{"compound": "Ba3O", "space_group": "Cmme", "method": "HSEsol+SOC", "calculated band gap [eV]": 0.0}
{"compound": "Fe3NiN4", "space_group": "P-43m", "method": "MVS", "density of states within about 0.2 eV of the Fermi level [states/eV per atom]": 0.618}
{"compound": "TiMo2AlC2 MAX phase", "method": "MACE-MPA-0 (machine-learned potential)", "lowest optical phonon at the zone centre (negative if imaginary) [cm⁻¹]": 62.68}
{"compound": "Pb3MoO6", "space_group": "C2/m", "system": "under biaxial strain of -1% in the (001) plane", "method": "PBEsol", "mean electron effective mass [m_e]": 0.60}
{"compound": "Fe3Ir2Ni5", "space_group": "P3m1", "system": "under uniaxial strain of +3% in the [0001] direction, other dimensions fixed", "method": "PBEsol+DMFT", "largest lasting moment of a d shell in the paramagnet [μB]": 2.206, "largest instantaneous moment of a d shell [μB]": 2.574}
{"compound": "RhNiCu3Al5", "space_group": "P4mm", "method": "MACE-MPA-0 (machine-learned potential)", "remark": "without LO-TO splitting", "highest zone-center phonon frequency [cm-1]": 340}
{"compound": "CsRbNa2Cd2O4", "space_group": "C2", "system": "+2.4% biaxial strain in the (001) plane", "method": "PET-OMat-S (machine-learned potential)", "energy relative to the unstrained cell [meV/atom]": 4.544, "mean in-plane stress, positive in tension [GPa]": 1.518}
{"compound": "ordered AlAs0.4Sb0.6", "space_group": "R3m", "method": "r2SCAN", "formation energy [eV/atom]": -0.4}
{"compound": "cesium lead bromide (CsPbBr3)", "space_group": "Cmcm", "system": "under uniaxial strain of +2% in the [100] direction, other dimensions fixed", "method": "r2SCAN", "energy relative to the unstrained cell [meV/atom]": 1.221, "uniaxial stress, positive in tension [GPa]": 0.562}
{"compound": "elpasolite Cs2KVF6", "method": "r2SCAN", "density [g/cm³]": 4.230, "mean distance to the nearest neighbour [Å]": 2.264, "lattice constant a [Å]": 9.036, "mean distance from the V site to its 6 nearest neighbours [Å]": 1.951, "observed": "density = 4.2 g/cm³ (elpasolite, powder), a = 9.047 Å (elpasolite, powder diffraction)"}
{"compound": "Zn6Sn", "space_group": "R-3m", "method": "PET-OMat-S (machine-learned potential)", "formation energy [eV/atom]": 0.1}
{"compound": "Sn3Mg2Se2Te3", "space_group": "Immm", "system": "under biaxial strain of +1.5% in the (001) plane", "method": "HSE06", "longest distance from Te to its first shell of neighbours [Å]": 3.179, "strain normal to the (001) plane [%]": -0.896}
{"compound": "Nb2CSe2", "space_group": "R-3m", "system": "R-3m symmetry prior to optimization", "method": "vdW-DF3-opt2", "density of states within about 0.2 eV of the Fermi level [states/eV per atom]": 0.226, "energy relative to the P-3m1 structure [meV/atom]": 3.30}
{"compound": "scheelite-type calcium molybdate", "space_group": "I4_1/a", "system": "under biaxial strain of +1.6% in the (100) plane", "method": "BEEF-vdW", "calculated band gap [eV]": 3.4, "observed": "unstrained CaMoO4 (tetragonal scheelite, I41/a): band gap = 3.79 eV (powder, UV-vis diffuse reflectance)"}
{"compound": "Y3Li4Ge4", "space_group": "Immm", "system": "on the lattice of Y3Cu4Ge4", "method": "HISS", "calculated band gap [eV]": 0.0}
{"compound": "LiCdCl3", "space_group": "C2/m", "method": "HSE06+D3(BJ)", "calculated smallest direct gap [eV]": 4.861}